First-principles data

Calculations on KPbCoCl<sub>5</sub> [C2/c] with HSE06 yield a theoretical E<sub>g</sub>^dir of 4.03 eV and a theoretical band gap in the presence of spin-orbit coupling of 3.89 eV.
With HSE06, we obtain for Na<sub>3</sub>Ca<sub>2</sub>BiO<sub>6</sub> [Fddd] a theoretical E<sub>g</sub>^dir of 3.36 eV, a theoretical band gap in the presence of spin-orbit coupling of 3.37 eV and a theoretical lowest direct energy gap with spin–orbit effects of 3.37 eV.
With HSE06, we obtain for Zn<sub>2</sub>CrF<sub>6</sub> [P2<sub>1</sub>/c] a theoretical E<sub>g</sub>^dir of 2.59 eV.
With HSE06, we obtain for Ba<sub>3</sub>Zr<sub>2</sub>S<sub>7</sub> [Cmmm] a theoretical E<sub>g</sub>^dir of 1.27 eV and a theoretical band gap in the presence of spin-orbit coupling of 1.15 eV. As measured, Ba3Zr2S7 (P42/mnm) has a band gap of 1.28 eV (single crystal, 295 K, photoluminescence peak).
Calculations on KAc(NH2)4 [C2/c] with HSE06 yield a theoretical E<sub>g</sub>^dir of 3.79 eV, a theoretical band gap in the presence of spin-orbit coupling of 3.71 eV and a theoretical lowest direct energy gap with spin–orbit effects of 3.74 eV.
Calculations on C3H6CdO6 [C2/c] with HSE06 yield a theoretical E<sub>g</sub>^dir of 6.03 eV and a theoretical band gap in the presence of spin-orbit coupling of 6.02 eV.
Calculations on Na<sub>3</sub>Er<sub>2</sub>TmTe<sub>6</sub> [C2/m] with HSE06 (remark: 4f levels left out) yield a theoretical E<sub>g</sub>^dir of 2.53 eV, a theoretical band gap in the presence of spin-orbit coupling of 1.51 eV and a theoretical lowest direct energy gap with spin–orbit effects of 2.39 eV.
With r²SCAN, we obtain for Li<sub>2</sub>PdF<sub>5</sub> [Cmcm] a theoretical E<sub>g</sub>^dir of 1.16 eV.
Calculations on C24H24CuN6O14S2 [P-1] with HSE06 yield a theoretical E<sub>g</sub>^dir of 3.44 eV.
With r2SCAN+U, we obtain for Mg2FeNb2O8 [C2/c] a theoretical E<sub>g</sub>^dir of 2.21 eV.
Calculations on TlAsS2O8 [R-3] with HSE06 yield a theoretical E<sub>g</sub>^dir of 5.25 eV, a theoretical band gap in the presence of spin-orbit coupling of 5.09 eV and a theoretical lowest direct energy gap with spin–orbit effects of 5.09 eV.
With HSE06, we obtain for SnGeSi2 [I-42d] a theoretical E<sub>g</sub>^dir of 1.20 eV, a theoretical band gap in the presence of spin-orbit coupling of 0.97 eV and a theoretical lowest direct energy gap with spin–orbit effects of 1.12 eV.
Calculations on FrRbAt<sub>2</sub> [R-3m] with HSE06 yield a theoretical E<sub>g</sub>^dir of 3.83 eV, a theoretical band gap in the presence of spin-orbit coupling of 2.91 eV and a theoretical lowest direct energy gap with spin–orbit effects of 2.91 eV.
Calculations on Cu2HgI4 [P-42m] with HSE06 yield a theoretical E<sub>g</sub>^dir of 1.47 eV, a theoretical band gap in the presence of spin-orbit coupling of 1.23 eV and a theoretical lowest direct energy gap with spin–orbit effects of 1.24 eV. When Cu2HgI4 (I-42m) is measured, the band gap is 1.96 eV (film, optical measurement).
With HSE06, we obtain for Li<sub>2</sub>CdNpF<sub>8</sub> [I-4] a theoretical E<sub>g</sub>^dir of 3.97 eV.
With HSE06, we obtain for HgGe(PO<sub>4</sub>)<sub>2</sub> [C2/m] a theoretical E<sub>g</sub>^dir of 4.68 eV, a theoretical band gap in the presence of spin-orbit coupling of 4.46 eV and a theoretical lowest direct energy gap with spin–orbit effects of 4.69 eV.
With r2SCAN+rVV10, we obtain for KNaReCl<sub>6</sub> [P-31c] a theoretical E<sub>g</sub>^dir of 2.07 eV and a theoretical band gap in the presence of spin-orbit coupling of 1.81 eV.
With HSE06, we obtain for Rb2CeCrO4 [#164] a theoretical E<sub>g</sub>^dir of 0.72 eV.
With HSE06, we obtain for K<sub>2</sub>MnNb<sub>6</sub>Cl<sub>18</sub> [R-3] a theoretical E<sub>g</sub>^dir of 1.57 eV.
With HSE06, we obtain for RbInBr<sub>2</sub> [P4/mmm] a theoretical E<sub>g</sub>^dir of 2.30 eV and a theoretical band gap in the presence of spin-orbit coupling of 2.26 eV.
Calculations on Mg(H<sub>2</sub>PO<sub>4</sub>)<sub>2</sub>·4H<sub>2</sub>O [P-1] with HSE06 yield a theoretical E<sub>g</sub>^dir of 7.65 eV and a theoretical band gap in the presence of spin-orbit coupling of 7.59 eV.
With HSE06, we obtain for CsCrUO6(OH)·H2O [P21/c] a theoretical E<sub>g</sub>^dir of 3.89 eV, a theoretical band gap in the presence of spin-orbit coupling of 3.76 eV and a theoretical lowest direct energy gap with spin–orbit effects of 3.76 eV.
Calculations on Fe2VS4 [Cm] with r²SCAN yield a theoretical E<sub>g</sub>^dir of 0.17 eV.
With HSE06, we obtain for C<sub>13</sub>H<sub>12</sub>Br<sub>2</sub>N<sub>4</sub>OZn [P-1] a theoretical E<sub>g</sub>^dir of 2.51 eV and a theoretical band gap in the presence of spin-orbit coupling of 2.45 eV.